- NaTaOCl4 [C2, no. 5]: r2SCAN+D3(BJ) mean electron effective mass 1.23 m_e
- LaCu2Ge2 [I4/mmm]: HISS+SOC density of states within about 0.2 eV of the Fermi level 0.214 states/eV per atom
- Ba4Tl3InBi4 [Cm, no. 8]: r2SCAN meta-GGA volume 40.5 Å³/atom
- Sc2ZnGeO6 [R3, no. 146]: HSE06+BSE refractive index at 589 nm with excitons 2.066
- KZrSbO5 [C2/c]: DFT (PBEsol) (remark: doubtful) hole mass (harmonic mean over directions) 0.732 m_e
- Cu2GeS3 [Imm2], -2.25% uniaxial strain along [010], other dimensions held: HSE06 hybrid DFT (remark: doubtful) calculated band gap 0.72 eV; vs observed: unstrained Cu2GeS3 (Cc): band gap 1.59 eV (exciton photoluminescence)
- MgHfPd [P4/nmm]: r2SCAN meta-GGA lattice constant a 3.290 Å, lattice constant c 10.21 Å, density 9.293 g/cm³, mean distance to the nearest neighbour 2.791 Å
- Sc2TiPt3 [Immm, no. 71]: r2SCAN meta-GGA lowest optical phonon at the zone centre (negative if imaginary) 65.45 cm⁻¹
- NbH [Cccm, no. 66]: DFT-LDA density of states within about 0.2 eV of the Fermi level 0.279 states/eV per atom, mean Fermi velocity 6.471 10⁵ m/s
- Mg2C3 [C2/m]: HSE06 hybrid DFT calculated band gap 2.35 eV
- ordered CaZnSe0.5Te1.5 [Cm, no. 8]: PET-MAD-S 1.6 (machine-learned potential) formation energy -1.19 eV/atom
- Ge3SiO8 [R-3]: DFT (PBEsol) (remark: without LO-TO splitting) highest zone-center phonon frequency 737 cm-1
- In2AlNSb2 [P3m1, no. 156], 6 GPa: HSE12s calculated band gap 0.00 eV
- Na2SrPbCl6 [R3], +3.38% shear strain between [11-20] and [1-100]: DFT (PBEsol) calculated smallest direct gap 4.292 eV
- Al3InSi2O10 [Pnn2]: r2SCAN meta-GGA (remark: doubtful) hole mass (harmonic mean over directions) 3.095 m_e
- SrAgCuGe2 [I-4m2]: DFT (PBEsol) volume 19.5 Å³/atom
- BaTiS3 [C2/m, no. 12], at the lattice parameters of BaHfS3: DFT (PBEsol) lowest optical phonon at the zone centre (negative if imaginary) -160.7 cm⁻¹
- BaCuZnAl [R3m]: r2SCAN meta-GGA resistivity times mean free path, ρλ (in the basal plane) 14.88 10⁻¹⁶ Ω m², resistivity times mean free path, ρλ (along c) 21.84 10⁻¹⁶ Ω m²
- Ti3Pt3GeSi2 [Imm2, no. 44]: TASK calculated band gap 1.21 eV
- MnFeSi8 [Cmmm, no. 65]: HSE06 hybrid DFT (remark: doubtful) highest zone-centre vibration of the computed cell 467.5 cm⁻¹
- LuVO4 [P2/c, no. 13]: DFT (PBEsol) static dielectric constant 19.8
- pyrite-type MgO2: DFT (PBEsol) lowest optical phonon at the zone centre (negative if imaginary) 217.3 cm⁻¹, mean electronic relative permittivity 3.020, long-wavelength refractive index (mean over directions) 1.738, birefringence (extraordinary less ordinary index) 0.000
- TiSi4C5 [I-4, no. 82], (001) biaxial strain, ε∥ = +3.6%, ε⊥ = 0: r2SCANh calculated band gap 2.79 eV
- Ti3TaIn2 [P-3m1, no. 164]: HSE06 hybrid DFT volume 18.2 Å³/atom
- LuSc2Co3C6 [C2]: HSE06 hybrid DFT calculated band gap 0.00 eV
- TaRh2Zn [I4/mmm, no. 139]: DFT (PBEsol) bulk modulus 242 GPa
- NaAlS2 [C2/c, no. 15], at the lattice parameters of InAlS2: DD-RSH-CAM calculated band gap 4.91 eV
- Ba2CrSbSO5 [I4mm, no. 107]: r2SCAN meta-GGA lowest optical phonon at the zone centre (negative if imaginary) -70.83 cm⁻¹
- rock-salt GaN, -1% equibiaxial strain in (111): GFN1-xTB (tight binding) energy relative to the unstrained cell 1.579 meV/atom, mean in-plane stress, positive in tension -2.352 GPa
- isoferroplatinum (FePt3): SevenNet-0 (machine-learned potential) (remark: not the ground state) volume 14.6 Å³/atom; vs observed: volume 14.42 Å³/atom (diffraction)
- ordered RaSr0.5Ca0.5Br4 [C2/m, no. 12]: r2SCAN+rVV10+SOC volume 35.7 Å³/atom
- CMo2 [P-3m1, no. 164]: PBEsol+DMFT largest lasting moment of a d shell in the paramagnet 0.058 μB, largest instantaneous moment of a d shell 1.748 μB, mass enhancement of the quasiparticles 1.104